Simulation summary

r2SCAN predicts that LiSrCuF6 (space group P312) (+2.25% uniaxial strain along [1-100], other dimensions held) has a computed Eg of 2.11 eV.

PET-MAD-S 1.6 (machine-learned potential) predicts that Tl3In5S4 (space group P3m1, trigonal) has a transverse elastic wave velocity in the polycrystal of 1.433 km/s and an elastic Debye temperature θD of 158.0 K.

WC gives AgAl3As2Se2 (space group P-4m2, tetragonal) a computed minimum vertical band gap of 0.966 eV.

r2SCAN predicts that YInGaAlSb4 (space group Pm, monoclinic) has a mean first-shell distance ⟨R⟩ for the Sb site of 2.768 angstrom.

HSE06 predicts that Y2PtAg (space group Fm-3m, cubic) has a D(E) averaged from about 0.2 eV below to about 0.2 eV above EF of 0.596 states/eV per atom, a mean Fermi velocity ⟨vF⟩ of 6.217 10⁵ m/s, a Hill shear modulus of 33.74 GPa, a polycrystalline Young's modulus (Hill) of 90.13 GPa, an elastic modulus C11 of 138.4 GPa and an elastic modulus C12 of 67.88 GPa.

PBEsol gives Ba6ZrSe8 (space group Fm-3m) a directionally averaged hole effective mass (harmonic mean) of 0.622 mₑ, a Hill shear modulus of 21.57 GPa, a polycrystalline Young's modulus (Hill) of 54.45 GPa, an elastic modulus C11 of 83.38 GPa and an elastic modulus C12 of 15.52 GPa.

HSE06 predicts that Sr2IrRhN2 (space group Pmmm, orthorhombic) (remark: without LO-TO splitting) has a highest-frequency Γ mode without LO–TO splitting of 856 cm⁻¹.

PBEsol gives CuGa2AsTe2 (space group I-4m2) a B0 of 59 GPa.

PET-OMat-S (machine-learned potential) predicts that SrCaSn2Te4 (space group P2/m, monoclinic) has a Hill shear modulus of 21.82 GPa, a polycrystalline Young's modulus (Hill) of 54.55 GPa, a ν (Hill average) of 0.250, a longitudinal sound speed in the polycrystalline material of 3.532 km/s, a transverse elastic wave velocity in the polycrystal of 2.039 km/s and an elastic Debye temperature θD of 206.8 K.

PBEsol gives SrAuZn2Ge (space group I4mm, tetragonal) a D(E) averaged from about 0.2 eV below to about 0.2 eV above EF of 0.307 states/eV per atom, a Hill shear modulus of 34.31 GPa, a polycrystalline Young's modulus (Hill) of 89.21 GPa, an elastic modulus C11 of 131.4 GPa, an elastic modulus C12 of 24.69 GPa and an elastic modulus C13 of 58.97 GPa.

r2SCAN predicts that ZnNbF6 (space group P312, trigonal) has a lattice constant a of 4.958 angstrom, a lattice parameter c of 4.797 angstrom, a ρ_calc of 4.427 g/cc, a ⟨dNN⟩ of 1.990 angstrom, a d_min(Nb–first shell) of 1.985 angstrom and a d_max from Nb to its first coordination shell of 1.985 angstrom.

HSE06 predicts that Rh5Pb3 (space group Cmmm) has a lowest optical phonon frequency at Γ (imaginary shown as negative) of 71.48 cm⁻¹.

r2SCAN0 gives BeCu2SnSeS3 (space group P1, triclinic) (at 10 gigapascals) a computed minimum vertical band gap of 2.885 eV.

PBEsol gives Pt3Pd3Ge2Si (space group Amm2, orthorhombic) an intrinsic resistivity at 300 K of 22.4 uOhm cm.

r2SCAN+SOC predicts that AgCu2Sn (space group I-4m2, tetragonal) (keeping the AgCu2Al lattice) has a D(E) averaged from about 0.2 eV below to about 0.2 eV above EF of 0.222 states/eV per atom and a mean Fermi velocity ⟨vF⟩ of 11.21 10⁵ m/s.

PBEsol predicts that Na4IrO4 (space group C2/m, monoclinic) has a formation energy of -1.23 eV atom⁻¹.

LDA gives CsPbBiI6 (space group P312, trigonal) (remark: doubtful: it relaxed to a cell whose proportions differ from the given one's by over 8%) a Hill shear modulus of 2.68 GPa, a polycrystalline Young's modulus (Hill) of 7.55 GPa, an elastic modulus C11 of 21.73 GPa, an elastic modulus C12 of 15.98 GPa and an elastic modulus C13 of 9.74 GPa.

HSE06 predicts that Sc2Zr2FeRuCo2 (space group I4mm, tetragonal) ((001) plane strained biaxially by +2.4%) has a D(E) averaged from about 0.2 eV below to about 0.2 eV above EF of 0.274 states/eV per atom, a strain-induced change in total energy of 19.72 meV per atom and a mean biaxial stress (tension positive) of 8.095 GPa.

Experimentally, NiAl (CsCl structure, Pm-3m) has a band gap of 0 eV (metallic, no gap). HSE06 gives nickel monoaluminide (NiAl) (space group Pmmn, orthorhombic) a computed Eg of 0.00 eV.

Experimentally, unstrained FeCo2Ga (Fm-3m) has a saturation moment per atom of 1.292 μB. r2SCAN+SOC gives FeCo2Ga (space group Fm-3m, cubic) (-1.5% [111] uniaxial strain) a total magnetic moment per atom of 1.28 μB/atom.

r2SCAN gives Ti2ZrC (space group P63/mmc, hexagonal) a D(E) averaged from about 0.2 eV below to about 0.2 eV above EF of 0.624 states/eV per atom.

MS1 gives BaLaTi2O5 (space group P4/mmm, tetragonal) (remark: doubtful: it includes the strain energy of another functional's geometry) a formation energy of -3.13 eV atom⁻¹.

HISS predicts that Heusler ScPd2In has a D(E) averaged from about 0.2 eV below to about 0.2 eV above EF of 0.368 states/eV per atom and a mean Fermi velocity ⟨vF⟩ of 8.781 10⁵ m/s.

r2SCAN gives Hf4TaW3Si4 (space group I-42m, tetragonal) ((001) plane strained biaxially by -2.25%) a computed Eg of 0.00 eV.